Calculated properties

TlBiS2 (R-3m), at 2 GPa; DFT-r2SCAN; volume 26.2 Å³ per atom; vs measured: TlBiS2 (R-3m) at ambient pressure: volume 26.59 Å³/atom (295 K, diffraction)
Ag2CuSbSe4 (I-42m); PET-OMat-S (machine-learned potential); formation energy -0.12 eV per atom
yttrium iron gallium carbide (YFe2Ga2C) (P4/mmm); rSCAN (remark: doubtful: it includes the strain energy of another functional's geometry); formation energy -0.26 eV per atom
magnesium titanium oxide (Mg2TiO4) (C2/m); TM; formation energy -2.86 eV per atom; vs measured: Mg2TiO4 (Fd-3m): formation enthalpy -2164 kJ/mol (298 K)
intermetallic NbFe2In (Fm-3m); MACE-MPA-0 (machine-learned potential); shear modulus (Hill average) 79.82 GPa; Young's modulus (Hill average) 204.3 GPa; elastic constant C11 228.8 GPa; elastic constant C12 117.7 GPa; elastic constant C44 101.8 GPa; Poisson's ratio (Hill average) 0.280
Ca3Sr3SiS8 (R-3m); SevenNet-0 (machine-learned potential); shear modulus (Hill average) 28.29 GPa; Young's modulus (Hill average) 71.99 GPa; elastic constant C11 86.54 GPa; elastic constant C12 32.63 GPa; elastic constant C13 36.66 GPa; elastic constant C33 89.69 GPa
Ga2SrB2N (I4/mmm); DFT-r2SCAN; resistivity times mean free path, ρλ (along c) 12.89 10⁻¹⁶ Ω m²
indium gallium aluminum antimonide (InGa2AlSb4) (I-4); DFT-PBEsol; elastic Debye temperature 243.2 K
Sr2AuSb (R-3m), on the lattice of Sr2AuAs; DFT-r2SCAN; mean distance to the nearest neighbour 3.188 Å; mean distance from the Sb site to its 6 nearest neighbours 3.179 Å
Sn2Si2CGe3 (Amm2); DFT (LDA); lowest optical phonon at the zone centre (negative if imaginary) 48.09 cm⁻¹
intermetallic TiV2 (Cmmm); r²SCAN+SOC; volume 14.6 Å³ per atom
barium indium arsenide (BaInAs) (P3m1); DFT-PBEsol (remark: doubtful); static dielectric constant 23.2
intermetallic Pd5Sn (R32), lattice fixed to that of Au5Sn; DFT-r2SCAN; density of states within about 0.2 eV of the Fermi level 0.731 states/eV per atom
intermetallic Sc6AlSn (P4/mmm); DFT-PBEsol; volume 21.4 Å³ per atom
MgCd3Te4 (Amm2); vdW-DF2; calculated band gap 0.47 eV
Cu2GeS3 (Imm2), [010] axis strained uniaxially by -0.75%; DFT-r2SCAN (remark: without LO-TO splitting); highest zone-center phonon 401 cm⁻¹
osmium boride (OsB) (I41md); DFT-PBEsol; calculated band gap 0.00 eV
hafnium lead oxide (HfPbO4) (I-4m2); DFT-PBEsol; volume 15.0 Å³ per atom
Pb3Ge2Sn (P3m1); DFT-PBEsol; density of states within about 0.4 eV of the Fermi level 0.417 states/eV per atom
TiRuCu4 (F-43m); WC; formation energy -0.02 eV per atom
intermetallic HfAuCuIn (F-43m); PET-OMat-S (machine-learned potential); longitudinal speed of sound in a polycrystal 3.581 km/s; transverse speed of sound in a polycrystal 1.547 km/s; elastic Debye temperature 198.3 K
Ni2AuIn (P4/mmm); WC (remark: without LO-TO splitting); highest zone-center phonon 237 cm⁻¹
thallium vanadium selenide (Tl3VSe4) (I-43m); PET-OMat-S (machine-learned potential); volume 31.0 Å³ per atom
Au2CaSiS4 (Pmn21); DFT-PBEsol (remark: doubtful); hole mass (harmonic mean over directions) 0.802 m_e
intermetallic Co2CuAl (Fmmm); HISS (remark: doubtful: the cell isn't fully relaxed); volume 12.6 Å³ per atom
ordered InP0.25As0.75 (Pm); DFT-r2SCAN; density 5.340 g/cm³; mean distance to the nearest neighbour 2.603 Å; lattice constant a 7.023 Å; lattice constant b 4.277 Å; lattice constant c 7.402 Å; β of the conventional cell 90.01 °
BaZnGa2Al (I-4m2), -1% uniaxial strain along [001]; DFT-r2SCAN; density of states within about 0.2 eV of the Fermi level 0.332 states/eV per atom; energy relative to the unstrained cell 0.490 meV/atom; uniaxial stress, positive in tension -0.723 GPa
silver zinc indium selenide (AgZn2InSe4) (I-42m), lattice fixed to that of AgZn2InS4; PBEsol+D3(BJ); lowest optical phonon at the zone centre (negative if imaginary) -50.69 cm⁻¹
Al2B2PAs3 (Cm); r²SCAN+D4; calculated smallest direct gap 0.750 eV
chalcopyrite ZnGeAs2 (I-42d), P = 2 GPa; rev-vdW-DF2; lowest optical phonon at the zone centre (negative if imaginary) 68.80 cm⁻¹
lithium cadmium tin sulfide (Li2CdSnS4) (I-42m), +3% equibiaxial strain in (001); DFT-PBEsol (remark: without LO-TO splitting); highest zone-center phonon 385 cm⁻¹
intermetallic ScZr4Mg (Cmmm); PET-MAD-S 1.6 (machine-learned potential); formation energy 0.06 eV per atom